GLLB-SC gives InGaO3 II (-4.5% biaxial (11-20) strain at constant perpendicular cell length) a theoretical direct gap Eg,dir of 5.013 eV. In the lab, unstrained InGaO3 (β-Ga2O3 type, C2/m) shows a band gap of 3.3 eV (approximate).

EAM (force field) gives TiTaMo4 (space group Amm2) a compression modulus of 218 GPa.

PBE+D3(BJ) gives arsenic trisulfide (space group P-1) (-2.25% uniaxial strain parallel to [100]) a theoretical band gap Eg of 1.66 eV. In the lab, unstrained As2S3 (amorphous) shows an optical gap of 2.22 eV.

r2SCAN gives KFeTi2F11 (space group C2/m) a magnetic moment of 0.27 μB/atom.

PBE+U predicts that Rb4MgFe3F12 (space group C222) has an atomic volume of 15.0 A^3/atom.

PBE predicts that Y3Ni6Si2 (space group Im-3m) (uniaxial [111] strain of +2.4%, laterally clamped) (remark: doubtful: the average over energy may be far from the value at the Fermi level itself, and can even change the other way) has a DOS near EF (about ±0.4 eV) of 0.781 states/eV per atom.

PBEsol gives TiHfCN (space group R-3m) an atomic volume of 10.8 A^3/atom.

PBE gives TiNbVSi6 (space group P2) a mean bond length between the Ti site and its 10 nearest neighbours of 2.663 Å.

GW (G0W0@PBE) predicts that Na3SbSeS3 (space group R3m) has a theoretical band gap Eg of 3.22 eV.

r2SCAN+rVV10 gives SrPbZr2O6 (space group Pmm2) a formation enthalpy of -3.19 eV/atom.

PBEsol predicts that fergusonite LaNbO4 (space group C2/c) (+0.5% biaxial strain in the (010) plane) has a cell parameter a of 7.284 Å, a b-axis lattice constant of 11.38 Å, a c-axis lattice parameter of 5.184 Å, a density of 5.989 g cm⁻³, a mean nearest-neighbour (NN) spacing of 1.977 Å and a minimum first-shell distance around Nb of 1.856 Å. In the lab, LaNbO4 (monoclinic fergusonite, C2/c) shows a = 5.558, b = 11.529, c = 5.201 Å (300 K, I2/a setting, powder XRD, on the paper's own axes). In the lab, unstrained LaNbO4 (monoclinic, C2/c) shows a density of 5.906 g/cm³ (powder, X-ray density, XRD unit cell).

GFN1-xTB (tight binding) gives β-silicon nitride (+1.2% uniaxial strain parallel to [1-100]) a hole effective mass (harmonic mean over directions) of 1.720 m_e, a strain energy Es of 1.181 meV per atom and an axial stress under uniaxial loading (tensile positive) of 2.811 GPa.

PET-MAD-S 1.6+D3(BJ) (machine-learned potential) gives a nanosheet of ScSbSeTe2 (uniaxial Δa/a0 = +1%, with a the shortest lattice vector) a strain energy Es of 0.543 meV per atom and a uniaxial membrane stress (negative in compression) of 0.608 N/m.

PBE gives HfNb5C3Ge3 (space group P3m1) (remark: doubtful: it includes the strain energy of another functional's geometry) a formation enthalpy of 0.17 eV/atom.

PBEsol gives WCrO4 (space group P-42_1m) (under biaxial strain of +1.5% in the (110) plane) a strain along the (110) plane normal of -0.517 %.

HSE06 predicts that ilmenite-type manganese metastannate has a theoretical direct gap Eg,dir of 2.448 eV and a max. atomic spin moment ms of 4.572 μB.

PBEsol predicts that Ti2NbCo8Cu (space group Pmm2) (under biaxial strain of +2% in the (001) plane) has a theoretical band gap Eg of 0.00 eV.

PBEsol predicts that cubic calcium titanate has a formation enthalpy of -3.22 eV/atom. In experiments on CaTiO3 (perovskite, orthorhombic, Pnma), the formation enthalpy is -1661 kJ/mol, or -3.4423 eV/atom (298 K).

PBEsol+D3(BJ) predicts that Sr3PBi (space group Pm-3m) has a shear modulus (VRH average) of 25.31 GPa, a VRH Young's modulus of 61.52 GPa, an elastic tensor component C11 of 98.45 GPa, an elastic tensor component C12 of 4.77 GPa, an elastic tensor component C44 of 16.33 GPa and a Poisson's ratio (Hill) of 0.215.

PBE0+D3(BJ) gives TaVO5 (space group Pmn2_1) (under biaxial strain of +0.8% in the (010) plane) a theoretical direct gap Eg,dir of 4.048 eV.

PBE predicts that Li2GeTeO6 (space group R3) (+2% biaxial (0001) strain at constant perpendicular cell length) has a mean nearest-neighbour (NN) spacing of 1.952 Å, a minimum first-shell distance around Li of 2.027 Å and a longest center-to-vertex distance in the Li coordination polyhedron of 2.239 Å.

WC predicts that B2 cobalt aluminide has a DOS near EF (about ±0.2 eV) of 0.430 states/eV per atom and a Fermi velocity averaged over the Fermi surface of 2.832 10⁵ m/s.

SevenNet-l3i5 (machine-learned potential) predicts that Pd2NiGe2Si (space group P-4m2) has a formation enthalpy of -0.32 eV/atom.

SevenNet-l3i5 (machine-learned potential) gives Pb2BiNbO6 (space group I4/m) a lowest q = 0 optical phonon frequency ν_opt (minus sign if imaginary) of -122.7 cm⁻¹.

PET-OMat-S (machine-learned potential) predicts that Y5Pt2Bi (space group I4/mcm) has a formation enthalpy of -0.94 eV/atom.

r2SCAN+rVV10 predicts that ordered Sn0.375Si0.125Ge0.5 (space group P3m1) (+2% uniaxial strain parallel to [0001]) has a DOS near EF (about ±0.2 eV) of 0.172 states/eV per atom.

r2SCAN predicts that PdIr3GeSi (space group Pmma) has a DOS near EF (about ±0.4 eV) of 0.527 states/eV per atom.

LDA predicts that ordered Ga0.25Al0.75As (space group Cm) (shear strain of +3% between the [001] and [010] directions) has a lowest q = 0 optical phonon frequency ν_opt (minus sign if imaginary) of 62.02 cm⁻¹.

GW (G0W0@PBE) predicts that rutile germanium dioxide (under 12 GPa pressure) has a theoretical direct gap Eg,dir of 4.810 eV. Experimentally, GeO2 (rutile, P42/mnm) at ambient pressure has a band gap of 4.68 eV (10 K, optical absorption).

PBE predicts that La2FeBiO6 (space group R-3) (remark: not the ground state) has a formation enthalpy of -2.22 eV/atom.

PBE predicts that Al2Ga2P3As (space group Pm) (remark: doubtful) has an electron effective mass m* of 0.31 m_e.

PBE+SOC gives CsCl-type nickel monoaluminide a DOS near EF (about ±0.2 eV) of 0.427 states/eV per atom and a Fermi velocity averaged over the Fermi surface of 7.219 10⁵ m/s.